Calculated properties

formula; symmetry; system; functional; result; experiment
CdS; R3m; -; GW (G0W0 from r2SCAN); calculated smallest direct gap 2.070 eV; CdS (P63mc): band gap = 2.42 eV
SrMgC4; Cmmm; -; HSE; calculated smallest direct gap 3.844 eV; -
rutile MgF2; P42/mnm; started as rutile; evGW0@r2SCAN; calculated smallest direct gap 12.38 eV; band gap = 12.4 eV (reflectance)
InGa4AlNP5; Cm; -; SCAN+rVV10; calculated smallest direct gap 0.401 eV; -
Bi4As2Se3O; Cm; -; HSE; calculated smallest direct gap 0.785 eV; -
LiAlS2; P63/mmc; -; GW (G0W0 from LDA); calculated smallest direct gap 3.661 eV; -
NaAlSe2; I4/mcm; -; DD-r2SCANH; calculated smallest direct gap 4.314 eV; -
SnBr2; C2/m; -; r2SCAN+rVV10; calculated smallest direct gap 2.290 eV; SnBr2 (Pnma): band gap = 3.5 eV (single crystal, 300 K, optical absorption)
Mg2Zn2S3Se; P3m1; -; HSE; calculated smallest direct gap 2.957 eV; -
Rb2SeBr4; I4/mmm; -; GW (G0W0 from PBE); calculated smallest direct gap 3.892 eV; -
CsHF; C2/m; at 3 GPa; DD-RSH-CAM; calculated smallest direct gap 10.57 eV; -
Ca2Cd2AsS2Cl; Imm2; -; GGA-PBEsol; calculated smallest direct gap 0.449 eV; -
InNbO4; Cmcm; -; HISS; calculated smallest direct gap 6.185 eV; -
palmierite-type Ba3Nb2O8; R-3m; -2.4% biaxial strain in the (0001) plane, other dimensions held; GLLB-SC; calculated smallest direct gap 7.924 eV; -
AuCuAl2O4; P-6m2; -; r²SCAN; calculated smallest direct gap 2.380 eV; -
Li5CuO4; C2/m; -1.5% biaxial strain in the (100) plane; HSE; "calculated smallest direct gap 3.180 eV; energy relative to the unstrained cell 2.350 meV/atom; mean in-plane stress, positive in tension -2.727 GPa"; -